First-principles data

Compound; Symmetry; System; measured; Functional; Remark; Result
zinc-blende BeS; -; +2% [001] uniaxial strain; -; GGA-PBEsol; -; "strain energy 2.037 meV atom⁻¹; uniaxial stress σ (positive in tension) 2.508 GPa"
ZrScN2; P4/mmm, No. 123; uniaxially strained by -1.5% along [110], zero transverse strain; -; AM05; -; theoretical energy band gap 0.0 eV
FeBaO3; Pm-3m, No. 221; -0.75% equibiaxial strain in (001); unstrained FeBaO3 (R3m): volume 13.08 Å³/atom (293 K, diffraction); GGA-PBEsol; -; cell volume per atom 12 Å³ per atom
Sn4Fe2RuIrSr2; C222, No. 21; -; -; LDA; -; "density of states N(E) averaged over approximately E_F ± 0.2 eV 1.071 states/eV per atom; spin polarization near E_F -58.14 %; highest spin magnetic moment among all atomic sites 1.728 μB"
SrCdICl3; R3m, No. 160; -; -; DD-r²SCANH; -; theoretical smallest valence-to-conduction band gap at the same k-point 4.232 eV
SrBeSbH; P3m1; -; -; PET-OMAD-S (machine-learned potential); -; cell volume per atom 18 Å³ per atom
Lu2CaS3; P-3m1, No. 164; -; -; GGA-PBEsol; -; "unit-cell parameter a 3.820 Å; cell length c 9.383 Å; volumetric mass density 6.810 g/cm^3; ⟨d_NN⟩ 2.683 Å"
Mo3Sb; Pm-3n; -; -; r²SCAN; -; lowest ω_opt(Γ) (< 0 if imaginary) 107.6 1/cm
GaCuMn; P63/mmc, No. 194; +2.4% equibiaxial strain in (11-20); -; HSEsol; -; net spin moment 1.3 Bohr magnetons per atom
Li2CsN; P1, No. 1; -; -; LDA; -; theoretical smallest valence-to-conduction band gap at the same k-point 0.748 eV
AgSr2As; R-3m, No. 166; in the unit cell of Sr2AgP; -; r²SCAN; -; "⟨d_NN⟩ 3.134 Å; mean distance between the arsenic site and the 6 closest atoms 3.051 Å"
Mn2Co3Tl; Cmmm; -; -; rev-vdW-DF2; doubtful: it includes the strain energy of another functional's geometry; ΔH_f 0.3 eV per atom
Y2H2SeS3; Pm, No. 6; +1.5% [010] uniaxial strain; -; vdW-DF3-opt1; -; theoretical energy band gap 1.9 eV
AlCu2ScO4; P-3m1, No. 164; -; -; r²SCAN+D3(BJ)-ATM; -; conduction-band effective mass 0.64 mₑ
InTeS; Cmcm, No. 63; at a pressure of 4.5 GPa; -; HSE; without LO-TO splitting; highest optical phonon frequency at Γ 269 1/cm
Ra2AsI; R-3m, No. 166; -2% [11-20] uniaxial strain; -; r²SCAN; without LO-TO splitting; highest optical phonon frequency at Γ 133 1/cm
Cu3SeS; R3, No. 146; -; -; MACE-MPA-0 (machine-learned potential); -; cell volume per atom 17 Å³ per atom
NbTaHf4C6; C2/m, No. 12; -; -; HSE; -; lowest ω_opt(Γ) (< 0 if imaginary) 108.1 1/cm
Al3NiLa; I4mm, No. 107; -; -; SOGGA; -; "elastic stiffness c33 143.9 GPa; elastic stiffness c44 55.57 GPa; free-carrier plasma energy averaged over all directions 4.295 eV; in-plane Drude plasma frequency 4.413 eV; free-carrier plasma energy in the c direction 4.050 eV; ⟨ρλ⟩ (orientational average) 13.61 10⁻¹⁶ Ω m²"
HfCo2Si2; I4/mmm, No. 139; +2% (110) biaxial strain, out-of-plane dimension fixed; -; HISS; -; theoretical energy band gap 0.0 eV
GeSi2; I41/amd, No. 141; at a pressure of 1 GPa; -; r²SCAN; without LO-TO splitting; highest optical phonon frequency at Γ 496 1/cm
ZrTi2HfO8; Cmmm; -; -; GGA-PBEsol; -; lowest ω_opt(Γ) (< 0 if imaginary) -169.3 1/cm
CoPdAgIn; Pmmm; -; -; HISS; -; lowest ω_opt(Γ) (< 0 if imaginary) 101.3 1/cm
ordered Ba0.5Sr0.5I2; R-3m, No. 166; -; -; rev-vdW-DF2; -; ΔH_f -2.1 eV per atom